DFT results

Compound & Symmetry & Case & Theory & Computed minimum direct energy gap [eV] & measured \\
\hline
MgPb₂I₆ & #12 & [010] axis strained uniaxially by -3% & HSE12s & 3.283 & - \\
AgSnCl₃ & #1 & - & PBEsol & 3.034 & - \\
Cs₂LiAlCl₆ & #225 & - & DD-RSH-CAM & 7.060 & - \\
CuAgGa₂Br₈ & #5 & at 6 GPa & B3PW91 & 3.724 & - \\
HfSn₄S₆Se₄ & #156 & (0001) biaxial strain, ε = +0.75% & DSH & 1.900 & - \\
ScRhZn₄ & #216 & [001] axis strained uniaxially by +2.4% & LDA & 0.520 & - \\
InGaP₂ & #160 & - & optB88-vdW & 0.456 & Ga0.5In0.5P (alloy, F-43m): band gap 1.92 eV (298 K, totally disordered alloy, near 1:1 Ga:In) \\
ScZn₃GaO₆ & #160 & - & PBE0 & 4.100 & - \\
3R-tungsten disulphide & - & [112̄0], [0001] shear strain component = +2.25% & LDA & 1.904 & unstrained WS2 (3R, R3m): smallest direct gap 2.06 eV (77 K, A exciton transition energy, exciton binding not added) \\
beta-krypton(II) fluoride & - & - & HSE06 & 5.042 & - \\
MgZn3S4 & P-4m2 & on the lattice of MgCd3S4 & WC & 1.437 & Zn0.75Mg0.25S (alloy, P63mc): band gap 3.95 eV (film, 300 K, optical transmission) \\
SrPdO₃ & #12 & (010) biaxial strain, ε = +2% & optB86b-vdW & 1.542 & - \\